First-principles data

formula	symmetry	case	lab value	theory	remark	result
wolframite-type MnMoO4	P2/c	-	MnMoO4 (C2/m): formation enthalpy = -1190 kJ/mol (298 K, thermochemical tables)	r2SCAN+rVV10	-	formation energy -2.22 eV per atom
Ga2Cu2Te3S	C2	-	-	derived from a search for surface states (r2SCAN)	may differ on a face or cut of like energy	share of the crystal's semilocal gap that the face keeps 100 %
Ti4SiBi2	I4/mcm	-	-	r2SCAN meta-GGA	-	volume 19.5 Å³ per atom
Mg-Ag compound Mg5Ag3	Im-3m	neutral magnesium vacancy	-	r2SCAN meta-GGA	-	change of the net moment by a vacancy 0.00 μB